First-principles data

rock-salt EuS (space group Fm-3m), U: 6.6 by r2SCAN+U, on the try's structure → coupling of the nearest spins in r2SCAN+U (positive if ferromagnetic) 0.940 meV, sum of one spin's couplings in r2SCAN+U 7.2 meV, Curie-Weiss temperature in r2SCAN+U 36 K; vs measured: Curie-Weiss temperature = 19 K